DFT results

compound  space group  case  theory  result  experiment
InGaAlP3  P3m1, trigonal  -  PET-OMat-S (machine-learned potential)  modulus of rigidity (Hill average) 39.93 GPa; VRH Young's modulus 100.9 GPa; C11 129.4 GPa; C12 43.76 GPa; C13 36.75 GPa; C33 145.6 GPa  -
NaPb3  Pm-3m, cubic  -  MACE-MPA-0 (machine-learned potential)  cell volume per atom 29.8 A^3/atom  volume = 28.93 Å³/atom (diffraction)
TaNb3N4  C2/m, monoclinic  -  r²SCAN  length of lattice vector a 10.32 angstrom; lattice constant b 3.096 angstrom; c-axis length 5.477 angstrom; ρ 9.915 g/cm³; average nearest-neighbor distance 2.153 angstrom; conventional unit cell angle β 99.33 deg  -
InB5P6  P-62m, hexagonal  pressurized to 2 GPa  PBE+D3(BJ)  cell volume per atom 16.1 A^3/atom  -